First-principles data

rhombohedral Bi / RPBE / isotropic shear modulus 8.96 GPa / isotropic Young's modulus 23.4 GPa / isotropic Poisson's ratio 0.304 / elastic constant C11 56.2 GPa / elastic constant C12 19.5 GPa / elastic constant C13 13.8 GPa [expt.: shear modulus = 12.16 GPa (slowly cooled), Young's modulus = 32 GPa (in tension), Poisson's ratio = 0.33 (isotropic), C11 = 63.7 GPa (single crystal, 295 K), C12 = 24.7 GPa (single crystal, 301 K, adiabatic), C13 = 24.7 GPa (single crystal, ultrasonic pulse echo)]
karrooite (MgTi2O5) / HSE06 / isotropic shear modulus 81.8 GPa / isotropic Young's modulus 213 GPa / isotropic Poisson's ratio 0.305 / elastic constant C11 337 GPa / elastic constant C12 160 GPa / elastic constant C13 116 GPa [expt.: Young's modulus = 250 GPa (298 K)]
Cs2AgBiCl6 double perovskite [Fm-3m] / r²SCAN+D3 / isotropic shear modulus 11.3 GPa / isotropic Young's modulus 30.2 GPa / isotropic Poisson's ratio 0.333 / elastic constant C11 50.9 GPa / elastic constant C12 19.7 GPa / elastic constant C13 19.7 GPa [expt.: C11 = 42.8 GPa (single crystal, 293 K, Brillouin light scattering), C12 = 21.2 GPa (single crystal, 293 K, Brillouin light scattering)]
cubic SrTiO3 [Pm-3m] / AM05 / isotropic shear modulus 116 GPa / isotropic Young's modulus 287 GPa / isotropic Poisson's ratio 0.236 / elastic constant C11 340 GPa / elastic constant C12 102 GPa / elastic constant C13 102 GPa [expt.: shear modulus = 115 GPa, Young's modulus = 285 GPa, Poisson's ratio = 0.23, C11 = 318.1 GPa (cubic, single crystal), C12 = 102.7 GPa (single crystal, 300 K)]
hexagonal La2O3 [P-3m1] / PBE / isotropic shear modulus 36.6 GPa / isotropic Young's modulus 99.2 GPa / isotropic Poisson's ratio 0.355 / elastic constant C11 197 GPa / elastic constant C12 118 GPa / elastic constant C13 77.5 GPa
cubic CsPbCl3 / BLYP / isotropic shear modulus 8.52 GPa / isotropic Young's modulus 22.3 GPa / isotropic Poisson's ratio 0.306 / elastic constant C11 41.7 GPa / elastic constant C12 7.8 GPa / elastic constant C13 7.8 GPa [expt.: shear modulus = 5.67 GPa (cubic perovskite, 323 K, Hill average of single-crystal constants, pulse ultrasonic elastic constants), Poisson's ratio = 0.373 (cubic perovskite, single crystal, 323 K, isotropic Hill average from single-crystal elastic constants, ultrasonic pulse)]
matlockite-type BaClF [P4/nmm] / revPBE / isotropic shear modulus 15.5 GPa / isotropic Young's modulus 40.4 GPa / isotropic Poisson's ratio 0.305 / elastic constant C11 58.8 GPa / elastic constant C12 18.9 GPa / elastic constant C13 27.1 GPa [expt.: C11 = 71.9 GPa (sound velocities), C12 = 28.2 GPa (sound velocities), C13 = 31.9 GPa (sound velocities)]
Cr2GaC [P63/mmc] / r²SCAN / isotropic shear modulus 94.9 GPa / isotropic Young's modulus 233 GPa / elastic constant C11 263 GPa / elastic constant C12 92.2 GPa / elastic constant C13 73.8 GPa / elastic constant C33 284 GPa
rock-salt SrSe / BEEF-vdW / isotropic shear modulus 26.7 GPa / isotropic Young's modulus 65.2 GPa / isotropic Poisson's ratio 0.221 / elastic constant C11 88.4 GPa / elastic constant C12 14.3 GPa / elastic constant C13 14.3 GPa
Au [Fm-3m] / OFR2 / isotropic shear modulus 19.3 GPa / isotropic Young's modulus 55.8 GPa / isotropic Poisson's ratio 0.444 / elastic constant C11 181 GPa / elastic constant C12 159 GPa / elastic constant C13 159 GPa [expt.: shear modulus = 27.8 GPa (298 K), Young's modulus = 74.5 GPa (electrodeposit), Poisson's ratio = 0.4269 (298 K, quasi-isotropic), C11 = 191 GPa (fcc), C12 = 163.1 GPa (fcc, 298 K)]
HfNiSn half-Heusler / vdW-DF2 / isotropic shear modulus 62.4 GPa / isotropic Young's modulus 156 GPa / isotropic Poisson's ratio 0.253 / elastic constant C11 191 GPa / elastic constant C12 62.8 GPa / elastic constant C13 62.8 GPa [expt.: shear modulus = 65.9 GPa (half-Heusler, isotropic polycrystal, printed as c44, RUS), Young's modulus = 161.1 GPa (half-Heusler, polycrystal, hot-pressed, RUS), Poisson's ratio = 0.223 (half-Heusler, polycrystal, hot-pressed)]
B4C [Cm] / revPBE+D3 / isotropic shear modulus 203 GPa / isotropic Young's modulus 476 GPa / isotropic Poisson's ratio 0.173 [expt.: B4C (R-3m): shear modulus = 190 GPa (300 K); B4C (phase not stated): Poisson's ratio = 0.17 (ceramic, hot pressed, minor secondary phases, porosity below 0.1%, dynamic); B4C (rhombohedral, R-3m): Young's modulus = 448 GPa]